half-Heusler TiNiSn (space group F-43m)
functional: MACE-MPA-0+D3(BJ) (machine-learned potential)
longitudinal speed of sound in a polycrystal: 5.421 km/s
transverse speed of sound in a polycrystal: 2.737 km/s
elastic Debye temperature: 355.7 K
measured: Debye temperature 417 K (calorimetric, low-temperature specific heat)

Al<sub>2</sub>CdTe<sub>4</sub> (space group Fd-3m)
functional: MACE-MPA-0+D3(BJ) (machine-learned potential)
longitudinal speed of sound in a polycrystal: 3.664 km/s
transverse speed of sound in a polycrystal: 1.718 km/s
elastic Debye temperature: 187.9 K

L12 Co<sub>3</sub>Ti (space group Pm-3m)
functional: EAM (force field)
longitudinal speed of sound in a polycrystal: 5.584 km/s
transverse speed of sound in a polycrystal: 2.760 km/s
elastic Debye temperature: 396.1 K

L12 Ag<sub>3</sub>Au (space group Pm-3m)
functional: CHGNet 0.3.0 (machine-learned potential)
longitudinal speed of sound in a polycrystal: 2.998 km/s
transverse speed of sound in a polycrystal: 1.206 km/s
elastic Debye temperature: 155.2 K

BaSe (space group Fm-3m), at the lattice parameters of BaS
functional: PBE+SOC
longitudinal speed of sound in a polycrystal: 4.144 km/s
transverse speed of sound in a polycrystal: 2.208 km/s
elastic Debye temperature: 227.8 K

zinc-blende SiGe (space group F-43m)
functional: GGA-PBE
longitudinal speed of sound in a polycrystal: 6.246 km/s
transverse speed of sound in a polycrystal: 3.838 km/s
elastic Debye temperature: 450.7 K

Fe (space group Fm-3m)
functional: SevenNet-l3i5 (machine-learned potential)
longitudinal speed of sound in a polycrystal: 4.972 km/s
transverse speed of sound in a polycrystal: 2.814 km/s
elastic Debye temperature: 423.3 K
measured: Fe (Im-3m): longitudinal speed of sound 5.96 km/s (bulk (plate) velocity), Debye temperature 467 K (bulk Fe, approximate value); Fe (phase not stated): transverse speed of sound 3240 m/s (polycrystal, 293 K, isotropic, unbounded solid)

cubic GaN
functional: AM05
longitudinal speed of sound in a polycrystal: 7.342 km/s
transverse speed of sound in a polycrystal: 4.199 km/s
elastic Debye temperature: 618.2 K
measured: GaN (P63mc): transverse speed of sound 4.444 km/s (single crystal, average of measured single-crystal elastic constants), Debye temperature 600 K (298 K); GaN (wurtzite, P63mc): longitudinal speed of sound 8 km/s

TiN
functional: MACE-MPA-0 (machine-learned potential)
longitudinal speed of sound in a polycrystal: 9.246 km/s
transverse speed of sound in a polycrystal: 5.514 km/s
elastic Debye temperature: 857.2 K
measured: longitudinal speed of sound 9.4 km/s (Brillouin scattering), transverse speed of sound 5.72 km/s (Brillouin scattering), Debye temperature 636 K (B1, calorimetric, computed per mole of metal atoms, not per mole of all atoms, low-temperature specific heat)

B1 ScN
functional: LDA
longitudinal speed of sound in a polycrystal: 10.22 km/s
transverse speed of sound in a polycrystal: 6.309 km/s
elastic Debye temperature: 934.7 K
measured: Debye temperature 721 K

GaV<sub>4</sub>Te<sub>8</sub> (space group F-43m)
functional: SevenNet-0 (machine-learned potential)
longitudinal speed of sound in a polycrystal: 2.177 km/s
transverse speed of sound in a polycrystal: 1.358 km/s
elastic Debye temperature: 147.6 K

AgInTe2 (space group R-3m)
functional: r²SCAN
longitudinal speed of sound in a polycrystal: 3.366 km/s
transverse speed of sound in a polycrystal: 1.662 km/s
elastic Debye temperature: 184.7 K
measured: AgInTe2 (I-42d): transverse speed of sound 1.504 km/s (polycrystal, 295 K, ultrasonic pulse-echo); AgInTe2 (chalcopyrite, I-42d): Debye temperature 156 K (calorimetric, 0 K value, low-temperature specific heat); AgInTe2 (diamond-like, I-42d): longitudinal speed of sound 3.159 km/s (ceramic, ultrasonic resonance interference)

zinc-blende MgSe
functional: MACE-MPA-0+D3(BJ) (machine-learned potential)
longitudinal speed of sound in a polycrystal: 4.814 km/s
transverse speed of sound in a polycrystal: 2.319 km/s
elastic Debye temperature: 261.7 K

NaCl-type VH
functional: MACE-MPA-0 (machine-learned potential)
remark: doubtful: the cell is unstable against strain in DFT
longitudinal speed of sound in a polycrystal: 6.558 km/s
transverse speed of sound in a polycrystal: 2.498 km/s
elastic Debye temperature: 423.8 K

elpasolite YNaCs<sub>2</sub>Cl<sub>6</sub>, at the lattice parameters of Cs<sub>2</sub>NaLaCl<sub>6</sub>
functional: PET-MAD-S 1.6 (machine-learned potential)
longitudinal speed of sound in a polycrystal: 3.034 km/s
transverse speed of sound in a polycrystal: 1.807 km/s
elastic Debye temperature: 185.5 K

cubic HgTe (space group F-43m)
functional: MACE-MPA-0 (machine-learned potential)
longitudinal speed of sound in a polycrystal: 2.796 km/s
transverse speed of sound in a polycrystal: 1.406 km/s
elastic Debye temperature: 140.8 K
measured: longitudinal speed of sound 2.76 km/s (298 K), Debye temperature 144 K (sphalerite, 0 K)

fluorite-type Ga<sub>2</sub>Au
functional: SevenNet-0 (machine-learned potential)
longitudinal speed of sound in a polycrystal: 2.849 km/s
transverse speed of sound in a polycrystal: 1.004 km/s
elastic Debye temperature: 125.2 K
measured: Debye temperature 140 K (from 197Au recoil-free fraction, Mössbauer recoil-free fraction)

Mg4PbSiO8 (space group F-43m)
functional: MACE-MPA-0 (machine-learned potential)
longitudinal speed of sound in a polycrystal: 6.979 km/s
transverse speed of sound in a polycrystal: 3.825 km/s
elastic Debye temperature: 568.4 K

MoRh3 (space group Pm-3m)
functional: MACE-MPA-0 (machine-learned potential)
longitudinal speed of sound in a polycrystal: 6.656 km/s
transverse speed of sound in a polycrystal: 3.784 km/s
elastic Debye temperature: 514.8 K

P<sub>2</sub>O<sub>3</sub> (space group Fd-3m)
functional: SevenNet-l3i5+D3(BJ) (machine-learned potential)
longitudinal speed of sound in a polycrystal: 2.488 km/s
transverse speed of sound in a polycrystal: 1.407 km/s
elastic Debye temperature: 180.6 K

TiSiO<sub>4</sub> (space group F-43m)
functional: MACE-MPA-0+D3(BJ) (machine-learned potential)
longitudinal speed of sound in a polycrystal: 8.686 km/s
transverse speed of sound in a polycrystal: 3.729 km/s
elastic Debye temperature: 456.8 K

PbLaLi<sub>2</sub> (space group Fm-3m)
functional: PET-OMat-S (machine-learned potential)
longitudinal speed of sound in a polycrystal: 3.248 km/s
transverse speed of sound in a polycrystal: 1.935 km/s
elastic Debye temperature: 225.3 K

Ba<sub>2</sub>Si (space group Fm-3m)
functional: GGA-PBE
longitudinal speed of sound in a polycrystal: 3.055 km/s
transverse speed of sound in a polycrystal: 1.707 km/s
elastic Debye temperature: 162.2 K

fcc Ti
functional: GFN1-xTB (tight binding)
longitudinal speed of sound in a polycrystal: 7.420 km/s
transverse speed of sound in a polycrystal: 3.812 km/s
elastic Debye temperature: 482.3 K
measured: Ti (P63/mmc): longitudinal speed of sound 6130 m/s (293 K), transverse speed of sound 3125 m/s, or 3.125 km/s (298 K); Ti (α, A3, P63/mmc): Debye temperature 415 K